DFT results

compound  space group  case  functional  remark  result  measured
Ga2AuBi3  P6/mmm  (11-20) surface, 5.4 Å film  DFT (PBE)  -  theoretical band gap 0.00 eV  -
Ge2Sb2Se2S3  Cm  -  SevenNet-0 (machine-learned potential)  -  energy of formation -0.21 eV/atom  -
wolframite indium tantalate  -  (001) facet, thickness t = 7.8 Å  DFT (PBE)  -  electron affinity 4.09 eV  -
Ta$_{3}$W$_{3}$C$_{5}$  No. 8  -  optB88-vdW  -  density of states within about 0.4 eV of the Fermi level 0.399 states/eV per atom  -
chalcopyrite zinc tin phosphide  -  (110) facet, thickness t = 7.9 Å  MS2  doubtful: it includes the strain energy of another functional's geometry  surface energy 0.80 J/m2  -
SnSiO4  Cmmm  (010) surface, 6.4 Å film  HSE06@PBE  -  theoretical band gap 3.48 eV  -
BiInSe3  R3m  sheet, 2 layers  revPBE+D3(BJ)  doubtful  electron affinity 4.35 eV  -
zincblende Si$_{0.5}$Ge$_{0.5}$  -  Sb-for-Si substitution ($\mathrm{Sb_{Si}}$), 1 out of 27  DFT (r2SCAN)  -  substitution energy 1.07 eV  -
Sc$_{2}$Ge$_{2}$Te$_{5}$  No. 164  -  rev-vdW-DF2  -  energy of formation -0.69 eV/atom  -
BC$_{15}$  -  sheet, intermediate defect pair  DFT (PBEsol)  doubtful: the k-mesh, or the interpolation on it, may be too coarse  interaction energy of the pair (negative for attraction) -0.003 eV  -
ZrHfS2Se2  P-3m1  neutral S-on-Se antisite, 24-atom cell, from the pure elements  PET-OMat-S+D3(BJ) (machine-learned potential)  -  defect formation energy -0.55 eV  -
spinel zinc indate  -  -  AM05  -  volume 13.0 Å³/atom  -
BN  I-4m2  C substituting for N, under -2% of biaxial strain in the (001) plane, 1 in 16  DFT (LDA)  -  theoretical widest gap near the Fermi level 3.823 eV; theoretical gap between filled and empty levels 0.000 eV  undoped BN (hexagonal layered, P63/mmc): band gap 6.08 eV (two-photon excitation spectroscopy)
Ta$_{2}$TiC$_{3}$  No. 164  -  DFT (r2SCAN)  -  density of states within about 0.2 eV of the Fermi level 0.300 states/eV per atom  -
K2NiF4-type Sr$_{2}$MnO$_{4}$  -  -  WC  -  largest spin moment on one atom 2.552 μB  ordered moment 2.42 μB (K2NiF4 type, for Mn, along c, neutron diffraction)
B3 aluminum antimonide  -  -  LAK  doubtful: it includes the strain energy of another functional's geometry  energy of formation -0.23 eV/atom  formation enthalpy -50.2 kJ/mol, or -0.26 eV/atom (zincblende, 300 K)
RbAsF6  R-3  (11-20) surface, 7.6 Å film  LAK  -  ionization energy 10.05 eV  -
Fe6Sn2GeSi3  P-6m2  -  WC  doubtful: it includes the strain energy of another functional's geometry  energy of formation -0.25 eV/atom  -
LiAlSi  No. 129  (001) facet, thickness t = 19.9 Å  rev-vdW-DF2  doubtful: it includes the strain energy of another functional's geometry  surface energy 0.55 J/m2  -
strontium iodide  No. 62  (100) facet, thickness t = 18.9 Å  HSE06@PBE  -  theoretical band gap 4.75 eV  -
Rb$_{2}$NiTe$_{2}$  No. 71  (010) facet, thickness t = 16.3 Å  DFT (PBE)  -  mean distance to the nearest neighbour 2.955 Å; distance between the film's outermost nuclei 15.18 Å; shortest distance between two atoms 2.558 Å  -
HfReS$_{2}$Te$_{2}$  No. 44  (110) facet, thickness t = 15.8 Å  WC  -  theoretical band gap 0.00 eV  -
ordered SnSe$_{0.5}$Te$_{0.5}$  No. 123  -  DFT (LDA)  -  theoretical band gap 0.00 eV  -
wurtzite beryllium oxide  -  (10$\bar{1}$0) facet, thickness t = 7.0 Å  PBE0@PBE  -  theoretical smallest direct gap 7.986 eV  bulk BeO (P63mc): band gap 10.6 eV